First-principles data

[r2SCAN+D3(BJ)] güggenite (MgCu₂O₃), Na_Cu, 12.5% Na-doped: density of states within about 0.4 eV of the Fermi energy = 0.345 states/eV per atom
[HSE06] Ba2 Cu1 Zn1 (space group P6₃/mmc, #194), (10-10) surface, slab thickness = 11.6 Å: calculated band-gap energy = 0.00 eV
[PBEsol] Au2 Y1 (space group I4/mmm, #139), In_Au, site fraction 1/18: substitution energy E_sub = 0.82 eV
[HSE12] Pt1 S4 Se2 Sn2, 2D form: calculated maximum gap around the Fermi energy = 2.355 eV, calculated occupied-unoccupied gap = 2.355 eV
[r²SCAN] Cd1 S2 Se2 Zn3 (space group Pm, #6), Mg_Zn (site 2 of 3), site fraction 1/12: a-axis lattice constant = 6.549 angstrom, b-axis length = 3.990 angstrom, lattice constant c = 6.961 angstrom, average distance from the dopant site to its 4 nearest neighbors = 2.522 angstrom, ΔV/V (per-atom volumes) = 0.925 %
[r²SCAN] Cs3 H6 Ir1 (space group Fm-3m, #225): average volume per atom = 18.8 Å³/atom
[r2SCAN+rVV10] Hf3Zr2S9Te (space group Cm): calculated band-gap energy = 0.35 eV
[SG4] Al1 Ce2 Ru2 (space group Cmce, #64), (0 1 0) surface, slab thickness = 9.9 Å: density of states within about 0.2 eV of the Fermi energy = 2.844 states/eV per atom
[PBEsol] thiogallate-type CdAl₂S₄: calculated maximum gap around the Fermi energy = 2.837 eV, calculated occupied-unoccupied gap = 2.837 eV; vs expt.: band gap 3.82 eV (single crystal, 295 K, transmittance and reflectance)
[PBEsol] HgZnSe2 (space group Pna21): arithmetic mean of the Voigt and Reuss shear moduli = 19.68 GPa, VRH Young's modulus = 52.98 GPa, VRH Poisson's ratio = 0.346, speed of sound (longitudinal, polycrystalline) = 3.468 km s⁻¹, polycrystalline shear wave velocity = 1.683 km s⁻¹, Debye temperature (elastic) = 191.8 K
[r²SCAN] In2Ga3N5 (space group Cm), neutral Ga-on-In antisite (site 2 of 2), 30-atom cell: mean outward displacement of first-shell atoms from the defect site = -0.156 angstrom, maximum host-atom displacement = 0.206 angstrom
[r²SCAN] Mg1 Mn1 Pd14 (space group P4/mmm, #123), neutral Va_Pd (site 4 of 5), simulation box of 32 atoms: mean outward displacement of first-shell atoms from the defect site = -0.045 angstrom, maximum host-atom displacement = 0.077 angstrom
[HSE06] Cd3 Mg3 Se8 Zn2 (space group P-4, #81), neutral Va_Mg (site 2 of 2), simulation box of 32 atoms (remark: doubtful: a hybrid seldom loses a moment, so this one has probably kept a false state from its start): calculated maximum gap around the Fermi energy = 2.170 eV, calculated occupied-unoccupied gap = 0.000 eV, total spin magnetic moment of the cell = 0.000 μB, largest on-site spin moment = 0.000 μB
[PBEsol] Cr₂GaC MAX phase (space group P6₃/mmc, #194), Pd_Ga, site fraction 1/8: density of states within about 0.4 eV of the Fermi energy = 0.881 states/eV per atom
[optB88-vdW] FeIr4Rh3 (space group C2/m), (010) surface, 4.0 Å film (remark: doubtful: it includes the strain energy of another functional's geometry): surface energy σ = 3.05 J/m²
[N12] Ge1 Si1 Zr3 (space group Cmmm, #65): average volume per atom = 18.5 Å³/atom